First-principles data

Task: estimate the r²SCAN result for U2Fe3IrP4 (space group P-4m2).
Answer: volume 14.3 Å3/atom

Q: What does r²SCAN give for a random alloy of Ge0.367Sn0.633 (space group Fd-3m)?
A: The volume is 30.4 Å3/atom.

Task: estimate the r²SCAN result for epsilon-Au3In.
Answer: volume 18.4 Å3/atom
In the lab, it shows a volume of 17.98 Å³/atom (diffraction).

Q: What does r²SCAN+rVV10 give for a random substitutional alloy of Pb0.622Cd0.378S (space group Fm-3m)?
A: The volume is 23.9 Å3/atom.

Task: estimate the r²SCAN+rVV10 result for SnAsSe4 (space group C2/m).
Answer: volume 24.7 Å3/atom

Q: What does r²SCAN+rVV10 give for InSiSe3 (space group P-31m)?
A: The volume is 25.0 Å3/atom.

Q: What does r²SCAN give for chalcopyrite AgAlS2?
A: The volume is 21.2 Å3/atom.
In the lab, it shows a volume of 20.80 Å³/atom (diffraction).

Task: estimate the r²SCAN result for SrSnO3 (space group Imma).
Answer: volume 13.3 Å3/atom
When SrSnO3 (Pnma) is measured, the volume is 13.07 Å³/atom (diffraction).

Q: What does r²SCAN give for PtS (space group P42/mmc)?
A: The volume is 18.7 Å3/atom.
In experiments on it, the volume is 18.36 Å³/atom (diffraction).

Q: What does r²SCAN give for Ba3V4O13 (space group C2/c)?
A: The volume is 16.9 Å3/atom.
In experiments on it, the volume is 16.68 Å³/atom (diffraction).

Q: What does r²SCAN give for HfZrO4 (space group P-4m2)?
A: The volume is 11.2 Å3/atom.

Q: What does r²SCAN give for a random substitutional alloy of V0.733Nb0.267B (space group Cmcm)?
A: The volume is 9.7 Å3/atom.